{"formula": "SnTiO3", "sg": "P21/m", "case": "+2.4% biaxial strain in the (010) plane, other dimensions held", "experiment": "unstrained SnTiO3 (R-3): band gap 1.82 eV (powder, diffuse reflectance)", "xc": "DSH", "calculated band gap [eV]": 3.9}